Simulation summary

ZrHf₃O₈ in Amm2, no. 38
functional: GGA-PBE
a-axis length: 3.598 angstrom
unit-cell parameter b: 7.193 angstrom
c: 10.48 angstrom
mass per unit volume: 9.239 g/cm^3
mean nearest-neighbour (NN) spacing: 2.066 angstrom
shortest O nearest-neighbour distance: 2.062 angstrom

Al₂ZnGeO₆ in P6̄m2, no. 187
functional: r2SCAN+D3(BJ)
a-axis length: 3.121 angstrom
c: 12.15 angstrom
mass per unit volume: 4.665 g/cm^3
mean nearest-neighbour (NN) spacing: 1.843 angstrom
shortest O nearest-neighbour distance: 1.802 angstrom
longest center-to-vertex distance in the O coordination polyhedron: 1.898 angstrom

NbLi₂SbO₆ in R3̄, no. 148
functional: GGA-PBE
a-axis length: 5.195 angstrom
c: 13.85 angstrom
mass per unit volume: 4.994 g/cm^3
mean nearest-neighbour (NN) spacing: 1.987 angstrom

Si₂GeSn in P4̄m2, no. 115, +2% biaxial strain in the (001) plane
functional: GGA-PBEsol
a-axis length: 4.156 angstrom
c: 5.683 angstrom
mass per unit volume: 4.186 g/cm^3
mean nearest-neighbour (NN) spacing: 2.489 angstrom
shortest Si nearest-neighbour distance: 2.460 angstrom
longest center-to-vertex distance in the Si coordination polyhedron: 2.578 angstrom

CoRuSi₄ in R3̄m, no. 166, at 3 GPa
functional: GGA-PBE
a-axis length: 3.734 angstrom
c: 20.47 angstrom
mass per unit volume: 5.489 g/cm^3
mean nearest-neighbour (NN) spacing: 2.311 angstrom
shortest Co nearest-neighbour distance: 2.260 angstrom
longest center-to-vertex distance in the Co coordination polyhedron: 2.321 angstrom

Co2Ru2O7 in Fd-3m
functional: PBE+U
a-axis length: 9.883 angstrom

Mn₂Er₂O₇ pyrochlore
functional: PBE+U
a-axis length: 9.967 angstrom
lab value: a = 9.869 Å (powder)

CdSn5O6 in P4mm
functional: rev-vdW-DF2
a-axis length: 3.897 angstrom
c: 14.27 angstrom
mass per unit volume: 6.144 g/cm^3
mean nearest-neighbour (NN) spacing: 2.233 angstrom